{"formula": "Pb3Sn2S4Se", "sg": "R3m", "xc": "GGA-PBEsol", "bulk elastic modulus [GPa]": 59}
{"formula": "hexagonal B6MgNb2", "sg": "P6/mmm", "xc": "PET-OMat-S (machine-learned potential)", "bulk elastic modulus [GPa]": 218}
{"formula": "orthorhombic Co2Ta3W", "sg": "Fmm2", "xc": "HSE", "bulk elastic modulus [GPa]": 261}
{"formula": "rhombohedral Ag4P2Sr", "sg": "R-3m", "xc": "PET-OMat-S (machine-learned potential)", "bulk elastic modulus [GPa]": 66}
{"formula": "hexagonal As5Mo6P", "sg": "P-62m", "xc": "GGA-PBEsol", "bulk elastic modulus [GPa]": 207}
{"formula": "trigonal Hf3P4Sc", "sg": "P3m1", "xc": "GGA-PBEsol", "bulk elastic modulus [GPa]": 140}
{"formula": "monoclinic As3In5P2", "sg": "C2", "xc": "SevenNet-0 (machine-learned potential)", "bulk elastic modulus [GPa]": 47}
{"formula": "hexagonal B2Os", "sg": "P63/mmc", "xc": "GGA-PBEsol", "bulk elastic modulus [GPa]": 340, "lab value": "B2Os (Pmmn): bulk modulus = 343 GPa (equation of state)"}
{"formula": "monoclinic Cs3Rb5S4", "sg": "Pm", "xc": "PET-OMAD-S (machine-learned potential)", "bulk elastic modulus [GPa]": 14}
{"formula": "tetragonal Ag4Cu4Ge", "sg": "I4/mmm", "xc": "GGA-PBEsol", "bulk elastic modulus [GPa]": 129}
{"formula": "monoclinic GeSiW", "sg": "C2/c", "xc": "GGA-PBEsol", "bulk elastic modulus [GPa]": 209}
{"formula": "trigonal Al3NbTi2", "sg": "P-3m1", "xc": "PET-OMAD-S (machine-learned potential)", "bulk elastic modulus [GPa]": 115}
{"formula": "TaPt", "sg": "Cmcm", "xc": "BEEF-vdW", "bulk elastic modulus [GPa]": 227}
{"formula": "rhombohedral GePt3Sr2", "sg": "R-3m", "xc": "r²SCAN", "bulk elastic modulus [GPa]": 112}
{"formula": "trigonal MoReS3Te", "sg": "P3m1", "xc": "rVV10", "bulk elastic modulus [GPa]": 53}
{"formula": "tetragonal MoNb7Ta4", "sg": "I4/mmm", "xc": "GGA-PBEsol", "bulk elastic modulus [GPa]": 198}
{"formula": "cubic CuInSn", "sg": "F-43m", "xc": "PET-OMat-S (machine-learned potential)", "bulk elastic modulus [GPa]": 63}
{"formula": "hexagonal CuGeY", "sg": "P63mc", "xc": "r²SCAN", "remark": "doubtful", "bulk elastic modulus [GPa]": 96}
{"formula": "tetragonal AsBiCa4O", "sg": "I4mm", "xc": "PET-OMat-S+D3(BJ) (machine-learned potential)", "bulk elastic modulus [GPa]": 51}
{"formula": "hexagonal CuGaZn", "sg": "P-62m", "xc": "PET-OMat-S (machine-learned potential)", "bulk elastic modulus [GPa]": 80}
{"formula": "tetragonal Cu3Fe2", "sg": "I4/mmm", "xc": "MACE-MPA-0 (machine-learned potential)", "bulk elastic modulus [GPa]": 141}
{"formula": "tetragonal CGe3Pb4", "sg": "P-4m2", "xc": "GGA-PBEsol", "bulk elastic modulus [GPa]": 49}
{"formula": "orthorhombic Li2Se3Ti", "sg": "Imm2", "xc": "MACE-MPA-0 (machine-learned potential)", "bulk elastic modulus [GPa]": 23}
{"formula": "TiIn4N5", "sg": "I-4m2", "xc": "PET-MAD-S 1.6 (machine-learned potential)", "bulk elastic modulus [GPa]": 145}